At the SevenNet-l3i5 (machine-learned potential) level, HfNi2Si3 [P-4m2] shows a volume of 14.9 Å³/atom.
At the DFT (LDA) level, Al₃Ga₂P₂Sb₃ [R3m] (1.5 GPa) shows a volume of 24.1 Å³/atom.
According to DFT-r2SCAN, ordered In₀.₅Al₀.₅N [R3̄m] (2.5 GPa) has a volume of 10.3 Å³/atom.
In the lab, SiO2 (P3221) at ambient pressure shows a volume of 12.56 Å³/atom (diffraction). At the DFT-PBEsol level, alpha-quartz SiO2 [P3221] (at 4.5 GPa) shows a volume of 11.6 Å³/atom.
At the HISS level, Fr₃CsPt₂H₄ (francium cesium platinum hydride) [Amm2] (biaxial ε∥ = +1.5%, (100) plane) shows a volume of 28.2 Å³/atom.
In experiments on Ge (Fd-3m), the volume is 22.63 Å³/atom (diffraction). According to DFT-PBEsol, hexagonal-diamond Ge [P6₃/mmc] has a volume of 22.8 Å³/atom.
According to DFT (LDA), LaZnSi (lanthanum zinc silicide) [P6̄m2] has a volume of 21.3 Å³/atom.
At the rev-vdW-DF2 level, SnI2 [R-3m] shows a volume of 41.1 Å³/atom.
According to PET-MAD-S 1.6 (machine-learned potential), TlKF2 [R-3m] has a volume of 20.2 Å³/atom.
According to DFT-r2SCAN, NdScSi (neodymium scandium silicide) [I4/mmm] has a volume of 24.7 Å³/atom.
According to LDA+SOC, the Hf-Cu-In compound HfCu₂In [Fm3̄m] has a volume of 15.2 Å³/atom.
At the MACE-MPA-0 (machine-learned potential) level, GaRbGeBr₆ [P312] shows a volume of 37.9 Å³/atom.
At the DFT-PBEsol level, the Au-Cu-Zn compound Au₂CuZn [P4/mmm] shows a volume of 14.7 Å³/atom.
According to DFT-PBEsol, the Ni-Pd-Ga compound Ni₃PdGa₈ [Pm3̄m] has a volume of 15.3 Å³/atom.
When BN (F-43m) is measured, the volume is 5.91 Å³/atom (diffraction). According to HISS, cubic BN has a volume of 5.7 Å³/atom.
According to PET-OMat-S+D3(BJ) (machine-learned potential), F [I4/m] (0.5 GPa) has a volume of 15.8 Å³/atom.
Experimentally, AuO2F6 (P-1) has a volume of 13.06 Å³/atom (diffraction). According to rVV10, alpha-AuO₂F₆ has a volume of 13.2 Å³/atom.
At the DFT-PBEsol level, CsBr (cesium bromide) [R3m] shows a volume of 46.4 Å³/atom.
According to WC, ordered Mg₀.₅Zn₀.₅Se [P4̄m2] has a volume of 25.0 Å³/atom.
According to DFT (LDA), the Ba-Mg compound BaMg [Fd3̄m] has a volume of 32.7 Å³/atom.
At the DFT-r2SCAN level, SrAuP (strontium gold phosphide) [P6₃/mmc] shows a volume of 23.1 Å³/atom.
At the EAM (force field) level, Co2Fe7 [P-31m] shows a volume of 11.6 Å³/atom.
At the MACE-MPA-0 (machine-learned potential) level, PbSi₃CGe₃ [R3m] shows a volume of 21.0 Å³/atom.
According to DFT-PBEsol, CsRbHgTe (cesium rubidium mercury telluride) [F4̄3m] has a volume of 40.5 Å³/atom.
According to DFT-r2SCAN, the Pd-In compound PdIn₂ [I4/mcm] (biaxial ε∥ = -1.6%, (100) plane) has a volume of 20.2 Å³/atom.
According to SevenNet-l3i5+D3(BJ) (machine-learned potential), Na4Be4AsP3 [I4mm] has a volume of 15.4 Å³/atom.
According to PET-OMAD-S (machine-learned potential), HfAg2In [F-43m] has a volume of 18.8 Å³/atom.
According to DFT-HSE06, SrMg₂Ti₂O₇ (strontium magnesium titanium oxide) [Imm2] has a volume of 11.1 Å³/atom.
At the DFT-HSE06 level, VGa [Cmcm] (+1.5% biaxial strain in the (001) plane) shows a volume of 14.1 Å³/atom.
According to DFT-HSE06, the Hf-Mn-Co-Rh compound HfMnCoRh [F4̄3m] has a volume of 15.3 Å³/atom.
According to B3LYP, In₃GaAlN₅ (indium gallium aluminum nitride) [R3m] (biaxial ε∥ = -3%, (101̄0) plane) has a volume of 13.5 Å³/atom.
At the PET-OMat-S+D3(BJ) (machine-learned potential) level, Hg₄S₂SeTe [Amm2] shows a volume of 29.1 Å³/atom.